LaB6 (Pm-3m, cubic) | r2SCAN+rVV10 | calculated E_gap: 0.0 eV
H3PO4 (P21/c, monoclinic) | revPBE (remark: it relaxed far from the starting structure) | formation energy: -1.4 eV/atom [measured: formation enthalpy = -1279 kJ/mol (monoclinic)]
NaGe3P3 (Pmc21, orthorhombic) | HSE06 | formation energy: -0.2 eV/atom
Mo2N (I41/amd) | vdW-DF-cx | formation energy: -0.4 eV/atom [measured: formation enthalpy = -81.9 kJ/mol (at 298 K, by combustion calorimetry)]